Within DFT (LDA), Heusler SnCo₂Mn (+3% biaxial strain parallel to (001)) is found to have a magnetic moment of 1.25 μB/atom. In the lab, SnCo2Mn (Fm-3m) shows a net moment of 1.26 μB/atom (at 5 K, by SQUID magnetometry, on a polycrystal).
Within DFT-r2SCAN, CsCl-type CoSi in Pm3̄m ((001) biaxial strain, ε∥ = -2.25%, ε⊥ = 0) is found to have an average DOS within approximately ±0.2 eV of the Fermi level of 0.504 states/eV per atom, a ⟨vF⟩ of 2.642 10⁵ m/s, a near-EF spin polarization of -65.23 %, a largest on-site spin moment of 0.889 μ_B, a strain energy per atom of 17.63 meV/atom and a ⟨σ∥⟩ (tension positive) of -11.52 GPa.
ordered AlAs₀.₅Sb₀.₅ in P3m1 was studied in MACE-MPA-0 (machine-learned potential), where its elastic tensor component C44 equals 25.85 GPa, its Poisson's ratio from the Hill-averaged bulk and shear moduli equals 0.297, its empirical Vickers hardness estimate equals 4.339 GPa, its longitudinal wave speed cL in a polycrystal equals 5.020 km s⁻¹, its polycrystalline transverse sound velocity equals 2.699 km s⁻¹ and its Debye temperature derived from elastic moduli equals 301.4 K.
AuScBa₂O₄ in P4/mmm (in the Ba₂ScAgO₄ lattice) was studied in DFT-HSE06, where its calculated bandgap energy equals 3.10 eV.